Computed values

1. Bi2SSe2 (R-3m), sheet, 1 layer: HSE06 calculated energy gap 1.6 eV
2. CoLaSi(100) surface (P4/nmm), thickness t = 8.0 Å: r²SCAN calculated energy gap 0.0 eV
3. TiHfO4(001) surface (P2/c), thickness t = 5.1 Å: HSE06 calculated energy gap 4.5 eV [measured: TiHfO4 (orthorhombic, Pbcn): optical gap 3.42 eV (film, annealed, indirect allowed transition, XPS Hf:Ti 0.38:0.62, optical absorption)]
4. In5NAs4(11-20) surface (R3m), thickness t = 8.5 Å: r²SCAN calculated energy gap 0.8 eV
5. B1 BaS(110) surface, thickness t = 15.7 Å: HSE06 calculated energy gap 2.6 eV [measured: bulk BaS (rock salt, Fm-3m): band gap 3.8 eV (indirect)]
6. body-centered tetragonal In(001) surface, thickness t = 9.2 Å: PBE calculated energy gap 0.0 eV [measured: bulk In (I4/mmm): band gap 0 eV (a metal, no gap)]
7. Hf3Se2S4, freestanding sheet: PBEsol calculated energy gap 0.8 eV
8. TaZrN2(010) surface (C2/m), thickness t = 7.6 Å: r²SCAN calculated energy gap 0.0 eV
9. Sb2SeTe2 (R3m): HSE06@PBE calculated energy gap 0.2 eV [measured: Sb2SeTe2 (alloy, R-3m): band gap 0.24 eV (300 K, infrared transmission)]
10. In2SeS (R3m), sheet, 2 layers: HSE06@PBE calculated energy gap 1.9 eV
11. TaBa2LaO6(010) surface (C2/m), thickness t = 6.1 Å: PBEsol calculated energy gap 2.3 eV
12. TaNa2SbO6 (P2_1/c): r²SCAN calculated energy gap 3.6 eV